Computed values

We ran DFT (PBE) on InGaSe2 (I222) and found that its density ρ is 5.352 g cm⁻³, its mean distance to the closest neighbouring atom is 2.701 angstrom, its a is 6.607 angstrom, its b-axis length is 7.978 angstrom, its lattice parameter c is 8.063 angstrom and its average Se-site bond length (2 nearest neighbors) is 2.554 angstrom.

When O6 Ru1 Sn1 Sr2 (P4/mmm, tetragonal) is calculated with DFT (PBE), the density ρ is 6.197 g cm⁻³, the mean distance to the closest neighbouring atom is 2.172 angstrom, the a is 5.731 angstrom and the lattice parameter c is 4.006 angstrom.

We ran r2SCAN meta-GGA on ordered W$_{0.375}$Mo$_{0.625}$N (C2/m, monoclinic) (remark: doubtful: the cells may differ in a second way, such as a distortion that only some of them made, so their differences needn't come from the stated change) and found that its density ρ is 11.81 g cm⁻³, its mean distance to the closest neighbouring atom is 2.169 angstrom, its a is 9.860 angstrom, its b-axis length is 5.690 angstrom and its lattice parameter c is 5.729 angstrom.

When CeOSe (F-43m) is calculated with DFT (PBEsol), the density ρ is 6.461 g cm⁻³, the mean distance to the closest neighbouring atom is 2.697 angstrom, the a is 6.229 angstrom and the average Se-site bond length (4 nearest neighbors) is 2.697 angstrom.

We ran PBE+D3(BJ) on Ga4TeSe2S (P3m1) (P3m1 order with 25% unlike pairs) and found that its density ρ is 4.940 g cm⁻³, its mean distance to the closest neighbouring atom is 2.473 angstrom, its a is 3.819 angstrom and its lattice parameter c is 31.76 angstrom.

When S2 Sn1 (Pa-3, cubic) is calculated with DFT (PBE), the density ρ is 4.652 g cm⁻³, the mean distance to the closest neighbouring atom is 2.615 angstrom, the a is 6.391 angstrom and the average S-site bond length (3 nearest neighbors) is 2.615 angstrom. As measured, S2 Sn1 (hexagonal, P-3m1) has a density of 4.5 g/cm³.

We ran DFT (PBEsol) on O6 Sn1 Sr1 Ti2 (P4/mmm, tetragonal) and found that its density ρ is 5.589 g cm⁻³, its mean distance to the closest neighbouring atom is 2.107 angstrom, its a is 3.895 angstrom, its lattice parameter c is 7.797 angstrom and its average Sn-site bond length (12 nearest neighbors) is 2.768 angstrom.

When Al4 Au1 Pd1 (Cccm, orthorhombic) is calculated with DFT (PBEsol), the density ρ is 6.913 g cm⁻³, the mean distance to the closest neighbouring atom is 2.635 angstrom, the a is 5.217 angstrom, the b-axis length is 8.724 angstrom, the lattice parameter c is 8.683 angstrom and the average Pd-site bond length (10 nearest neighbors) is 2.641 angstrom.

When AgAl3 (I4/mmm) is calculated with DFT (PBEsol), the density ρ is 4.767 g cm⁻³, the mean distance to the closest neighbouring atom is 2.854 angstrom, the a is 4.038 angstrom, the lattice parameter c is 8.067 angstrom and the average Ag-site bond length (12 nearest neighbors) is 2.854 angstrom.

We ran DFT (PBEsol) on Ga1 I1 Mg1 Se2 (P2/m, monoclinic) and found that its density ρ is 4.620 g cm⁻³, its mean distance to the closest neighbouring atom is 2.615 angstrom, its a is 4.607 angstrom, its b-axis length is 3.731 angstrom, its lattice parameter c is 8.047 angstrom and its lattice angle β of the conventional cell is 100.0 deg.

When YTiAl2O6 (R3) is calculated with r2SCAN meta-GGA, the density ρ is 4.634 g cm⁻³, the mean distance to the closest neighbouring atom is 1.952 angstrom, the a is 5.167 angstrom, the lattice parameter c is 13.33 angstrom and the average Ti-site bond length (6 nearest neighbors) is 2.048 angstrom.

When YNi5 (P6/mmm) is calculated with DFT (PBEsol), the density ρ is 8.127 g cm⁻³, the mean distance to the closest neighbouring atom is 2.458 angstrom, the a is 4.809 angstrom, the lattice parameter c is 3.902 angstrom and the Ni-site bond distance averaged over the first neighbor shell is 2.398 angstrom. As measured, YNi5 (P6/mmm) has a density of 7.76 g/cm³ (CaCu5 type, X-ray density from lattice constants) and a = 4.867, c = 3.973 Å (D2d).

We ran DFT (PBEsol) on double perovskite Ba$_2$ScTaO$_6$ and found that its density ρ is 7.189 g cm⁻³, its mean distance to the closest neighbouring atom is 2.187 angstrom, its a is 8.199 angstrom and its average Sc-site bond length (6 nearest neighbors) is 2.104 angstrom. As measured, it has a = 8.226 Å (powder, synchrotron X-ray diffraction).

When In2PAs (P-4m2) is calculated with DFT (PBE), the density ρ is 4.974 g cm⁻³, the mean distance to the closest neighbouring atom is 2.615 angstrom, the a is 4.294 angstrom, the lattice parameter c is 6.075 angstrom and the minimum In–neighbor distance d$_{min}$ is 2.600 angstrom.

We ran DFT (PBEsol) on Cl6 Cs1 Rb1 Tl1 Y1 (F-43m, cubic) and found that its density ρ is 3.442 g cm⁻³, its mean distance to the closest neighbouring atom is 2.909 angstrom, its a is 11.18 angstrom and its average Y-site bond length (6 nearest neighbors) is 2.598 angstrom.

We ran DFT (PBE) on Mo4 Nb1 (I4/mmm, tetragonal) and found that its density ρ is 9.549 g cm⁻³, its mean distance to the closest neighbouring atom is 2.656 angstrom, its a is 2.656 angstrom, its lattice parameter c is 23.50 angstrom and its average Nb-site bond length (12 nearest neighbors) is 2.921 angstrom.

We ran DFT (PBEsol) on Cd2 Co3 N2 Ni3 (P4mm, tetragonal) and found that its density ρ is 9.233 g cm⁻³, its mean distance to the closest neighbouring atom is 2.046 angstrom, its a is 3.793 angstrom and its lattice parameter c is 7.573 angstrom.

When La1 Li1 Nb3 O9 Sr1 (P3m1, trigonal) is calculated with DFT (PBE), the density ρ is 5.516 g cm⁻³, the mean distance to the closest neighbouring atom is 2.122 angstrom, the a is 5.691 angstrom, the lattice parameter c is 7.043 angstrom and the average Nb-site bond length (6 nearest neighbors) is 2.021 angstrom.

We ran DFT (PBEsol) on MnZn (Pm-3m) (-1% biaxial strain in the (110) plane) and found that its density ρ is 7.973 g cm⁻³, its mean distance to the closest neighbouring atom is 2.521 angstrom, its min. Zn–1NN distance is 2.521 angstrom, its distance from zinc to the furthest atom in its first coordination sphere is 2.548 angstrom and its strain perpendicular to the (110) plane is 0.565 %.

When ordered Ta$_{1.5}$Nb$_{1.5}$Zn$_2$ (Amm2, orthorhombic) is calculated with r2SCAN meta-GGA (remark: doubtful), the density ρ is 10.96 g cm⁻³, the mean distance to the closest neighbouring atom is 2.537 angstrom and the b-axis length is 9.750 angstrom.

We ran DFT (PBEsol) on galena (PbS) (Fm-3m, cubic) (starting from the R3m structure) and found that its density ρ is 7.724 g cm⁻³, its mean distance to the closest neighbouring atom is 2.952 angstrom, its a is 5.903 angstrom and its minimum Pb–neighbor distance d$_{min}$ is 2.952 angstrom. When it is measured, the density is 7.61 g/cm³ (298 K) and a = 5.91 Å (cubic).

We ran DFT (PBEsol) on Sn3Si5 (P3m1) and found that its density ρ is 4.117 g cm⁻³, its mean distance to the closest neighbouring atom is 2.449 angstrom, its a is 4.119 angstrom, its lattice parameter c is 13.63 angstrom and its average Sn-site bond length (4 nearest neighbors) is 2.602 angstrom.

We ran DFT (PBE) on In3 Pt2 (P-3m1, trigonal) and found that its density ρ is 11.74 g cm⁻³, its mean distance to the closest neighbouring atom is 2.763 angstrom, its a is 4.616 angstrom, its lattice parameter c is 5.633 angstrom and its average Pt-site bond length (11 nearest neighbors) is 2.944 angstrom. When it is measured, a = 4.53, c = 5.51 Å (D5_13).

When w-AlN is calculated with r2SCAN meta-GGA, the density ρ is 3.271 g cm⁻³, the mean distance to the closest neighbouring atom is 1.888 angstrom, the a is 3.107 angstrom, the lattice parameter c is 4.979 angstrom and the average Al-site bond length (4 nearest neighbors) is 1.891 angstrom. When it is measured, the density is 3.25 g/cm³ (wurtzite, 300 K) and a = 3.112, c = 4.982 Å (wurtzite).

When Al5GaN6 (P3m1) is calculated with DFT (PBEsol), the density ρ is 3.763 g cm⁻³, the mean distance to the closest neighbouring atom is 1.899 angstrom, the a is 3.125 angstrom, the lattice parameter c is 15.07 angstrom and the average Al-site bond length (4 nearest neighbors) is 1.898 angstrom.

When AuCu3-type ScGa$_3$ is calculated with DFT (PBE), the density ρ is 6.035 g cm⁻³, the mean distance to the closest neighbouring atom is 2.913 angstrom, the a is 4.120 angstrom and the average Ga-site bond length (12 nearest neighbors) is 2.913 angstrom. In experiments on it, a = 4.095 Å (AuCu3 type).

When WC-type TaN is calculated with DFT (PBE), the density ρ is 14.81 g cm⁻³, the mean distance to the closest neighbouring atom is 2.237 angstrom, the a is 2.951 angstrom, the lattice parameter c is 2.899 angstrom and the average Ta-site bond length (6 nearest neighbors) is 2.237 angstrom. When it is measured, a = 2.934, c = 2.883 Å (powder XRD refinement). When TaN (phase not stated) is measured, the density is 13.7 g/cm³ (bulk).

When ordered TiS$_{1.5}$Se$_{0.5}$ (P3m1, trigonal) is calculated with rev-vdW-DF2, the density ρ is 3.861 g cm⁻³, the mean distance to the closest neighbouring atom is 2.441 angstrom, the a is 3.416 angstrom, the lattice parameter c is 11.53 angstrom and the average Ti-site bond length (6 nearest neighbors) is 2.455 angstrom.

We ran DFT (PBEsol) on antifluorite Mg$_2$Si and found that its density ρ is 2.016 g cm⁻³, its mean distance to the closest neighbouring atom is 2.738 angstrom, its a is 6.322 angstrom and its average Si-site bond length (8 nearest neighbors) is 2.738 angstrom. When Mg2Si (Fm-3m) is measured, the density is 1.99 g/cm³ (antifluorite) and a = 6.35 Å (anti-fluorite, 298 K).

We ran DFT (PBEsol) on rock-salt LaN and found that its density ρ is 7.003 g cm⁻³, its mean distance to the closest neighbouring atom is 2.627 angstrom, its a is 5.254 angstrom and its average N-site bond length (6 nearest neighbors) is 2.627 angstrom. Measurements on it find a density of 6.85 g/cm³ and a = 5.301 Å (NaCl type).

We ran DFT (PBE) on ordered Sn$_{0.75}$Ge$_{0.25}$O$_2$ (Pmmm, orthorhombic) and found that its density ρ is 6.457 g cm⁻³ and its mean distance to the closest neighbouring atom is 2.023 angstrom.

When ordered Cd$_{0.75}$Hg$_{0.25}$Te (P-43m, cubic) is calculated with DFT (PBEsol), the density ρ is 6.397 g cm⁻³, the mean distance to the closest neighbouring atom is 2.804 angstrom, the a is 6.480 angstrom and the average Te-site bond length (4 nearest neighbors) is 2.806 angstrom.